DFT results

According to HSEsol, a (11$\bar{2}$0)-oriented surface of Pb$_{5}$S$_{3}$SeTe [R3m] (t$_{film}$ = 6.4 Å) has a calculated band gap of 1.0 eV.
At the GGA-PBEsol level, a (010)-oriented surface of ordered Ge$_{0.5}$Sn$_{0.5}$O$_{2}$ [Cmmm] (t$_{film}$ = 6.6 Å) shows a calculated band gap of 1.0 eV.
According to HSE06@PBE, an atomically thin sheet of tungstenite (WS$_{2}$) [P6$_{3}$/mmc] (layer count 4) has a calculated band gap of 1.6 eV. As measured, WS2 (single layer 1H, P63/mmc) has a band gap of 2.4 eV (monolayer, film).
According to GGA-PBE, an atomically thin sheet of NbCrS$_{2}$Se$_{2}$ [P2/m] (layer count 2) has a calculated band gap of 0.0 eV.
At the HSE06 level, the (110) surface of CdO [F-43m] (10.9 Å film) shows a calculated band gap of 1.5 eV. In the lab, CdO (Fm-3m) shows an optical gap of 2.3 eV (undoped).
At the r²SCAN level, the (10-10) surface of NiAs-type NiBi [P63/mmc] (14.2 Å film) shows a calculated band gap of 0.0 eV. Experimentally, bulk NiBi (B8_1, P63/mmc) has a band gap of 0 eV (a metal, no gap).
At the rev-vdW-DF2 level, the (11-20) surface of Nb2MoCN2 [P-6m2] (8.9 Å film) shows a calculated band gap of 0.0 eV.
At the GGA-PBE level, a (100)-oriented surface of AuCoSi$_{2}$ [Pmn2$_{1}$] (t$_{film}$ = 5.3 Å) shows a calculated band gap of 0.0 eV.